Simulation summary

- SrPb2F6 (space group P-3m1, #164): SevenNet-0 (machine-learned potential) volume 18 Å³/atom
- Ge3C (space group P3m1): PET-OMAD-S (machine-learned potential) volume 17 Å³/atom
- AlPb3 (space group Pm-3m, #221): PBE volume 29 Å³/atom
- Li2BaMgAsPO8 (space group P3, #143): MACE-MPA-0 (machine-learned potential) volume 12 Å³/atom
- Zr3CN2 (space group P-3m1): PBEsol volume 12 Å³/atom
- CaC2-type BaO2: MACE-MPA-0 (machine-learned potential) volume 17 Å³/atom; vs observed: volume = 16.33 Å³/atom (diffraction)
- KNaTa2O6 (space group R3): PW91 volume 15 Å³/atom
- Ta2NbRu3 (space group P4/mmm, #123): PBE volume 16 Å³/atom
- Li2CO3 (space group C2/m, #12): PBE volume 9 Å³/atom; vs observed: Li2CO3 (C2/c): volume = 9.74 Å³/atom (diffraction)
- InAlGaAs3 (space group C2221, #20): PBEsol volume 24 Å³/atom
- FeCo3 (space group P2/m, #10): PBEsol volume 11 Å³/atom
- Ag3Pd (space group Pm-3m): EAM (force field) volume 16 Å³/atom
- Ru2CoCuAl2 (space group P2/m, #10): PBE volume 13 Å³/atom
- ordered Hf0.5Ti0.5O2 (space group P21212, #18): MACE-MPA-0 (machine-learned potential) volume 11 Å³/atom
- InAlCTe (space group R3m, #160): PBEsol volume 20 Å³/atom
- SnGe2SSe2 (space group P3m1): PBEsol volume 22 Å³/atom
- Ru2CoPtAl4 (space group P4/mmm, #123): PET-OMat-S (machine-learned potential) volume 13 Å³/atom
- InW (space group Pm-3m, #221): PBE volume 18 Å³/atom
- In3GaSb4 (space group P-43m): LDA volume 32 Å³/atom
- Sc2InN3 (space group P-3m1, #164): PBE volume 12 Å³/atom
- ordered In0.5Ga0.5AlSe0.5S2.5 (space group Pm, #6): PBEsol volume 23 Å³/atom
- L12 Zr3Al: EAM (force field) volume 22 Å³/atom; vs observed: volume = 21.18 Å³/atom (diffraction)
- ReRu (space group R-3m): PET-OMat-S (machine-learned potential) volume 14 Å³/atom
- Sb2BiBrI2 (space group P21, #4): PBE volume 38 Å³/atom